Task: estimate the N12-SX result for Na2InScSe4 [I-4] (remark: doubtful: it relaxed to a cell whose proportions differ from the given one's by over 8%).
Answer: computed bandgap 3.15 eV

Q: What does r2SCAN give for tetragonal CaPdRuGe2 [I-4m2]?
A: The ΔHf is -0.67 eV/atom.

Q: What does SevenNet-l3i5 (machine-learned potential) give for orthorhombic Y4S3O4 [Amm2] (under 4.5 GPa)?
A: The mean atomic volume is 16.5 Å3/atom.

Task: estimate the MN12-SX result for 6H-zinc sulphide (-3% strain applied along the [11-20] axis) (remark: doubtful: the result may owe much to the strain of another method's geometry).
Answer: computed bandgap 3.02 eV
In experiments on unstrained ZnS (6H, P63mc), the band gap is 3.84 eV.

Task: estimate the HSE06 result for chalcopyrite copper gallium telluride [I-42d].
Answer: computed min. direct gap 1.324 eV and hole conductivity effective mass (directional harmonic mean) 0.221 m₀
Experimentally, it has a band gap of 1.18 eV (chalcopyrite). Experimentally, CuGaTe2 (I-42d) has a hole mass of 0.65 m_e (powder, doped, 300 K, density-of-states mass from measured Seebeck and Hall data).

Task: estimate the AM05 result for tetragonal In3Al2B2N7 [I4mm] (under 6 GPa).
Answer: mean density of states in a window of roughly ±0.4 eV centred on EF 0.107 states/eV per atom

Q: What does PBEsol give for tetragonal CsSn2Br5 [I4/mcm] (-3% strain applied along the [110] axis)?
A: The E_strain is 3.334 meV per atom and the axial stress under uniaxial loading (tensile positive) is -1.073 GPa.

Q: What does r2SCAN give for cubic Cr4N [Pm-3m] (remark: without LO-TO splitting)?
A: The highest phonon wavenumber at q = 0 (without LO–TO splitting) is 778 cm⁻¹.

Task: estimate the PBEsol result for tetragonal ordered TiIn0.8Ga0.2 [P4/mmm].
Answer: ΔHf -0.28 eV/atom

Task: estimate the r2SCAN-L result for orthorhombic Zr3Se [Cmcm].
Answer: mean density of states in a window of roughly ±0.2 eV centred on EF 0.596 states/eV per atom

Q: What does MS-PBEl give for Ta3Nb2CrC6 [P3m1] (-1.5% uniaxial strain along [1-100])?
A: The magnetic moment is 0.17 Bohr magnetons per atom.

Task: estimate the r2SCAN result for orthorhombic In2Al2NAs3 [Pmm2] (in the unit cell of In2Al2NP3).
Answer: average nearest-neighbor distance ⟨dNN⟩ 2.197 Å and As-site bond length averaged over the 4 nearest neighbours 2.467 Å

Q: What does HSE06 give for K2SnI6 [Fm-3m]?
A: The computed bandgap is 0.77 eV.

Task: estimate the PBEsol result for trigonal KAgMnCl6 [P312] (remark: without LO-TO splitting).
Answer: highest phonon wavenumber at q = 0 (without LO–TO splitting) 320 cm⁻¹

Q: What does LDA give for monoclinic Sr2Ca3Ni2 [C2/m]?
A: The mean density of states in a window of roughly ±0.2 eV centred on EF is 0.456 states/eV per atom.

Q: What does LDA+U give for tetragonal Cs2NiF5 [P4/mmm]?
A: The largest atomic spin magnetic moment is 2.180 μB.

Q: What does HSE06 give for orthorhombic Cu2CdSiTe4 [Aem2]?
A: The calculated density is 5.693 g/cc, the average nearest-neighbor distance ⟨dNN⟩ is 2.586 Å, the lattice constant a is 8.658 Å, the lattice parameter b is 8.620 Å and the unit cell dimension c is 12.16 Å.
Experiment gives Cu2CdSiTe4 (stannite, I-42m) a density of 5.86 g/cm³ (300 K, X-ray).

Task: estimate the PBEsol result for monoclinic calcium diphosphate [C2/m].
Answer: hole conductivity effective mass (directional harmonic mean) 2.479 m₀, Voigt–Reuss–Hill shear modulus 45.10 GPa, Hill-averaged Young's modulus 117.0 GPa, frequency of the highest optical mode at Γ in the computed cell 1149 cm⁻¹, Hill-averaged Poisson ratio 0.297 and longitudinal sound velocity vl (polycrystalline) 7.267 km s⁻¹

Q: What does PBEsol give for orthorhombic dimanganese boride [Fddd] ((100) biaxial strain, ε = +1.5%)?
A: The mean atomic volume is 8.7 Å3/atom.
As measured, unstrained Mn2B (I4/mcm) has a volume of 9.29 Å³/atom (diffraction).

Task: estimate the r2SCAN result for Ti10PdPt [C2/m].
Answer: mean density of states in a window of roughly ±0.4 eV centred on EF 1.284 states/eV per atom, Voigt–Reuss–Hill shear modulus 42.64 GPa, Hill-averaged Young's modulus 115.7 GPa, Hill-averaged Poisson ratio 0.357, longitudinal sound velocity vl (polycrystalline) 5.396 km s⁻¹ and transverse sound velocity vt of the polycrystalline aggregate 2.547 km s⁻¹

Q: What does r2SCAN give for cubic CoRu2Sb [Fm-3m]?
A: The mean atomic volume is 14.4 Å3/atom.

Task: estimate the PBEsol result for cubic K3NaNb4O12 [Im-3m] ((111) biaxial strain, ε = -3.6%).
Answer: E_strain 35.83 meV per atom and ⟨σ∥⟩ (tension positive) -12.75 GPa

Task: estimate the HSE06 result for rhombohedral LiFeHfTiO6 [R3].
Answer: computed bandgap 3.82 eV

Task: estimate the GFN1-xTB (tight binding) result for monoclinic Si2C3 [C2/m].
Answer: hole conductivity effective mass (directional harmonic mean) 0.803 m₀